| Compound | Symmetry | Case | Theory | Remark | Result | measured |
|---|---|---|---|---|---|---|
| cubic Cs3Sb | Fm-3m, No. 225 | +2.4% uniaxial strain along [110], other dimensions held | PBE | - | mean electron effective mass 0.17 electron masses | - |
| zircon-type ScPO4 | I41/amd | +0.75% uniaxial strain along [110] | HSE06 | - | calculated smallest direct gap 7.117 eV | - |
| Pb2Co3 | R-3m, No. 166 | - | LDA | - | volume 15.6 Å³ per atom | - |
| GaAl2PAs2 | P3m1 | - | PET-OMAD-S (machine-learned potential) | - | formation energy -0.43 eV per atom | - |
| ZnMgO2 | P3m1, No. 156 | +1% biaxial strain in the (0001) plane | HSE06@PBE | - | calculated smallest direct gap 3.695 eV | ZnMgO2 (alloy, P63mc): band gap = 4.5 eV (film) |
| ScN | P6_3/mmc, No. 194 | started as NiAs type | PBE | - | volume 11.9 Å³ per atom | ScN (Fm-3m): volume = 11.39 Å³/atom (diffraction) |
| luzonite Ga3AlAs4 | - | - | PET-OMAD-S (machine-learned potential) | - | formation energy -0.34 eV per atom | - |
| TiHfCO | R3m | on the lattice of TiHfCN | PBEsol | - | density of states within about 0.2 eV of the Fermi level 0.341 states/eV per atom; mean Fermi velocity 5.637 10⁵ m/s; Drude plasma energy (mean over directions) 5.700 eV; Drude plasma energy (in the basal plane) 6.453 eV; Drude plasma energy (along c) 3.765 eV; resistivity times mean free path, ρλ (mean over directions) 10.30 10⁻¹⁶ Ω m² | - |
| Ru2GeSi | P2_1, No. 4 | -1.5% uniaxial strain along [010] | HSE06@PBE | doubtful: the step to a band edge, which was taken from another method's bands, may not hold here | calculated smallest direct gap 0.292 eV | unstrained RuSi0.5Ge0.5 (alloy, P213): band gap = 0.2 eV (electrical transport) |
| Al2GaInN4 | Cm, No. 8 | -0.8% biaxial strain in the (001) plane | PBE | - | energy relative to the unstrained cell 1.717 meV/atom; mean in-plane stress, positive in tension -2.540 GPa | - |
| AlGa2N3 | Cm, No. 8 | +4.5% biaxial strain in the (100) plane | MACE-MPA-0 (machine-learned potential) | - | volume 12.0 Å³ per atom | - |
| KIn2CSb | P4mm | -1.5% biaxial strain in the (001) plane | r2SCAN+D3(BJ) | - | calculated band gap 0.00 eV | - |